Simulation summary

Ruddlesden-Popper Sr2TiO4 (I4/mmm), +1.5% biaxial strain in the (110) plane
functional: hybrid DFT (HSE06)
computed smallest valence-to-conduction band gap at the same k-point: 3.699 eV
total energy per atom referenced to zero strain: 4.789 meV/atom
⟨σ_∥⟩ (tension positive): 3.963 GPa

tetragonal AgCd2GaSe4 (I-4)
functional: DFT (LDA)
remark: doubtful: the gap is so narrow that the bands may be crossed or inverted
computed smallest valence-to-conduction band gap at the same k-point: 0.078 eV
measured: AgCd2GaSe4 (Pmn21): band gap 1.7 eV (293 K, optical absorption edge)

tetragonal ZnCN2 (I-42d), uniaxially strained by -1% along [110]
functional: BLYP
computed smallest valence-to-conduction band gap at the same k-point: 3.963 eV

monoclinic Sb4S5 (P2_1), at p = 1 GPa
functional: N12-SX
computed smallest valence-to-conduction band gap at the same k-point: 2.067 eV

trigonal MgCd5S3Se3 (P3m1)
functional: evGW0@PBEsol
computed smallest valence-to-conduction band gap at the same k-point: 1.870 eV

trigonal S (P3_221), applied [1-100]–[11-20] shear of +3.6%
functional: HSE06+D3
computed smallest valence-to-conduction band gap at the same k-point: 3.637 eV
total energy per atom referenced to zero strain: 0.419 meV/atom
shear stress: 0.124 GPa

K2NaH2F (Cm), -1.2% biaxial strain in the (001) plane
functional: DD-RSH-CAM
computed smallest valence-to-conduction band gap at the same k-point: 6.840 eV

tetragonal Cs2KRbTe2 (P-4m2)
functional: hybrid DFT (HSE06)
computed smallest valence-to-conduction band gap at the same k-point: 2.608 eV

tetragonal CdIn2SiN4 (I-42m)
functional: hybrid DFT (HSE06)
computed smallest valence-to-conduction band gap at the same k-point: 2.045 eV
directionally averaged hole effective mass (harmonic mean): 0.923 m₀

orthorhombic MgLa2O4 (Cmce)
functional: hybrid DFT (HSE06)
computed smallest valence-to-conduction band gap at the same k-point: 4.855 eV

cubic CsRbSe (F-43m)
functional: hybrid DFT (HSE06)
computed smallest valence-to-conduction band gap at the same k-point: 3.068 eV
Voigt–Reuss–Hill shear modulus: 5.68 GPa
polycrystalline Young's modulus (Hill): 15.00 GPa
single-crystal elastic constant C11: 24.30 GPa
single-crystal elastic constant C12: 8.86 GPa
single-crystal elastic constant C44: 4.61 GPa

rhombohedral B2NP (R3m)
functional: rVV10
computed smallest valence-to-conduction band gap at the same k-point: 1.434 eV